DFT results

formula; symmetry; system; lab value; theory; result
Co8Sn; I4/mmm, no. 139; -; -; r2SCAN; m(Sn) -0.03 μB
Sc6NiAl2; P-62m; -; -; r2SCAN; "volume dependence of the magnetic moment, ∂ln m/∂ln V -0.06; bulk modulus B 74.4 GPa"
PdTeI2; P-1, no. 2; -; -; r²SCAN+rVV10; "B/G 1.93; compressional wave velocity 2.33 km s⁻¹; transverse speed of sound 1.29 km s⁻¹; average speed of sound 1.44 km s⁻¹; Debye temperature TD 136 K; amorphous limit of the lattice thermal conductivity 0.28 W/mK"
Zn2MnV3O8; C2/m; -; -; r²SCAN+U shifted to the HSE06 gap; "calculated E_onset − Eg 0.02 eV; direct absorption edge (α = 10 μm⁻¹) 2.45 eV; α at 589 nm (direct transitions only) 7.1 per μm; ideal solar cell efficiency for a 0.5 μm thick absorber with direct absorption only 22.3 %"
ScPtAl4; Cmcm, no. 63; -; -; r2SCAN; Fermi-level density of states 0.29 per eV per atom
Ru3Zn; P-6m2, no. 187; -; -; r2SCAN; "mean net atomic charge of Ru from Bader analysis -0.07 e; mean net atomic charge of Zn from Bader analysis 0.21 e"
La2Cu2Ga3; C2/m; -; -; r2SCAN; "width of the hyperbolic frequency range 0.00 eV; average interband ε₂ between 800 and 2500 nm 42"
A15 Nb3Pb; Pm-3n; -; -; r2SCAN; calculated density 10.5 g/cm³
Nb4W5; I4/mmm, no. 139; -; -; r2SCAN; calculated Eg 0.00 eV
Rb4Mg3F10; I4/mmm, no. 139; -; -; r2SCAN; "electron mass m* in the basal (ab) plane 0.55 mₑ; electron effective mass along the c axis 1.6 mₑ"
Ca2RhO4; Cmmm, no. 65; -; -; r2SCAN; ρλ along the worst axis 958 ×10⁻¹⁶ Ω m²
Ti6GaGe; P-6m2; -; -; r2SCAN; average interband ε₂ between 800 and 2500 nm 47
In3Zr3TiSe8; R-3m; -; -; r²SCAN+rVV10; cell volume per atom 25.3 Å^3/atom
SrAg3O4; Pm-3n, no. 223; -; -; r2SCAN; "average Bader volume per Ag atom 16.1 Å^3; average Bader volume per Sr atom 15.3 Å^3; average Bader volume per O atom 11.9 Å^3"
C17H16N4S; P-1, no. 2; -; -; HSE06; calculated Eg 2.48 eV
SrPuBr6; R-3; -; -; r²SCAN+rVV10; spontaneous magnetization 0.17 T
Ba2YBiO6; R-3, no. 148; -; -; r2SCAN; "EFG Vzz (Bi) 0.85 ×10²¹ V/m²; Bi quadrupolar asymmetry parameter ηQ 0.00; Bi quadrupolar coupling constant CQ (absolute value) 8.67 MHz; highest Bi NQR frequency 1.45 MHz; EFG Vzz (O) 8.00 ×10²¹ V/m²; O quadrupolar asymmetry parameter ηQ 0.09"
calcium thioaluminate (CaAl2S4); Fddd, no. 70; -; band gap = 4.63 eV (single crystal, 300 K, optical energy gap), band gap = 4.83 eV (single crystal, 13 K, optical absorption); HSE06; "calculated smallest valence-to-conduction band separation at the same k-point 4.72 eV; calculated fundamental gap including spin–orbit effects 4.58 eV"
LaIrGeP; P4/nmm, no. 129; -; -; r2SCAN; "Ge quadrupolar coupling constant CQ (absolute value) 10.5 MHz; highest Ge NQR frequency 1.76 MHz; EFG Vzz (P) 5.63 ×10²¹ V/m²; P quadrupolar asymmetry parameter ηQ 0.00"
NiPt5; P4/mmm, no. 123; -; -; r2SCAN; "Ni 3d projected DOS at the Fermi level (states/eV per Ni atom) 0.81; Pt 5d projected DOS at the Fermi level (states/eV per Pt atom) 1.01"
vanadia (V2O5); P1, no. 1; -; V2O5 (Pmmn): smallest direct gap = 2.3 eV (powder, diffuse reflectance), band gap = 2.2 eV; HSE06; "calculated smallest valence-to-conduction band separation at the same k-point 3.96 eV; calculated fundamental gap including spin–orbit effects 3.78 eV"
Cd2NpI8; C2/m, no. 12; -; -; r²SCAN+rVV10; total magnetic moment per atom 0.00 μB per atom
SrAg4Si2; Cmmm, no. 65; -; -; r2SCAN; "number of electrons in occupied 4d states per Ag atom 9.8; centre of gravity of the occupied Ag 4d states with respect to the Fermi energy -5.11 eV; number of electrons in occupied 3p states per Si atom 3.4; centre of gravity of the occupied Si 3p states with respect to the Fermi energy -3.04 eV"
CaRuGa; P4/nmm, no. 129; ruthenium-99 Mössbauer spectra; -; r2SCAN; "isomeric shift of ruthenium referred to Ru metal -0.52 mm/s; signed quadrupole coupling constant (QCC) of Ru 0.74 mm/s; EFG Vzz (Ru) 9.61 ×10²¹ V/m²; Ru quadrupolar asymmetry parameter ηQ 0.00"